Computed values

DFT-PBE predicts that chalcopyrite copper gallium telluride has a formation energy from the elements of -0.3 eV per atom. In experiments on CuGaTe2 (I-42d), the formation enthalpy is -168.2 kJ/mol.

DFT (LDA) predicts that NiCo2Mn in Pmm2 has a DOS near EF (about ±0.2 eV) of 1.665 states/eV per atom, a mean magnitude of the group velocity on the Fermi surface of 1.649 10⁵ m/s, a spin polarization near EF of 16.32 % and a largest atomic spin magnetic moment of 1.686 Bohr magnetons.

DFT (r2SCAN) gives the VTiC2 (10-10) surface in R-3m (4.3 Å film) a DOS near EF (about ±0.2 eV) of 0.559 states/eV per atom.

DFT-PBE predicts that Ru3LaSi2 in P6/mmm has a cell length a of 5.689 Å and a lattice parameter c of 3.610 Å. In experiments on Ru3LaSi2 (P6/mmm), a = 5.676, c = 3.558 Å (powder XRD at room temperature).

DFT-PBEsol predicts that the (001) surface of alpha-MoSi2 in I4/mmm (15.7 Å film) has a surface energy of 2.6 J m⁻².

DFT-PBE predicts that L12 Cu3Pt has a DOS near EF (about ±0.2 eV) of 0.459 states/eV per atom.

WC predicts that the AuPtTi2 (1 1 0) surface in P4/mmm (8.0 Å film) (remark: doubtful: it includes the strain energy of another functional's geometry) has a surface energy of 2.1 J m⁻².

HSE06+D3(BJ) gives the SnRb2O2 (1 0 0) surface in P212121 (8.8 Å film) an electron affinity χ of 0.6 eV.

DFT (r2SCAN) predicts that a sheet of Sn2Ge2Te3Se (remark: doubtful: it includes the strain energy of another functional's geometry) has a formation energy from the elements of -0.1 eV per atom.

DFT (r2SCAN) gives neutral Sb on the Al site (Sb_Al) in AlInNSb in P3m1 (36-atom cell) a DOS near EF (about ±0.4 eV) of 0.197 states/eV per atom.

PET-OMAD-S (machine-learned potential) gives ordered Sc0.75Al0.25N in P2/c a formation energy from the elements of -1.8 eV per atom.

DFT-PBEsol gives the ZnCd2Te3 (1 0 0) surface in I-4m2 (4.5 Å film) a computed VBM–CBM gap of 2.0 eV.

WC gives a two-dimensional (2D) nanosheet of ordered As2Se0.5S2.5 an electron affinity χ of 3.8 eV.

DFT (r2SCAN) gives Al2InSc3N6 in P4mm a computed largest energy gap near the Fermi level of 0.786 eV and a computed energy gap between occupied and unoccupied states of 0.786 eV.

DFT-PBEsol predicts that Pb substituting for In in Sc3InN4 in R-3m (1 in 4) has a cell length a of 3.210 Å, a lattice parameter c of 31.28 Å, a mean dopant–neighbour distance over the 6 closest atoms of 2.317 Å and a change in average atomic volume of 0.803 %.

DFT-PBE gives the Zn2Mg5O7 (1 0 0) surface in C2/m (9.4 Å film) (remark: doubtful: it includes the strain energy of another functional's geometry) a surface energy of 1.2 J m⁻².